DFT results

| Formula | Space group | Case | Method | Cell volume per atom [Å3/atom] | experimental value |
|---|---|---|---|---|---|
| HfSe₅TeTiZr | P1 | - | BEEF-vdW | 27.5 | - |
| MnP-type SV | - | - | HISS | 13.3 | volume 14.11 Å³/atom (diffraction) |
| SrTbZn2Ga2 | P-3m1 | - | PET-OMat-S (machine-learned potential) | 23.0 | - |
| CuIn₂PSe₂ | I4̄m2 | - | HSE06 | 25.1 | - |
| GeSiC | Imm2 | - | PET-OMat-S (machine-learned potential) | 14.5 | - |
| P₂ScTi | P4/mmm | - | r2SCAN+SOC | 17.0 | - |
| Ba3PCl3 | Pm-3m | - | BEEF-vdW | 38.2 | - |
| BaCu₃O₄ | Cmmm | +3% (010) biaxial strain | BEEF-vdW | 16.5 | unstrained BaCu3O4 (Cmmm): volume 14.97 Å³/atom (diffraction) |
| AlO₄W | Cmmm | - | HSE06 | 9.8 | AlO4W (C2/m): volume 9.78 Å³/atom (diffraction) |
| HfNiPtSi₂ | I4̄m2 | - | GAM | 14.1 | - |
| TaV₄W | F4̄3m | - | PET-OMat-S (machine-learned potential) | 14.7 | - |
| AgBO₂ | C2/m | - | LDA | 11.4 | - |
| AsOsPd | F4̄3m | - | HSE06 | 15.7 | - |
| MgZrN2 | R-3m | - | BLYP | 11.9 | - |
| CoZr₂ | I4/mcm | - | BLYP | 19.2 | volume 18.62 Å³/atom (diffraction) |
| ordered Sn₀.₅Si₀.₁₂₅Ge₀.₃₇₅ | R3m | - | PET-OMAD-S (machine-learned potential) | 28.1 | - |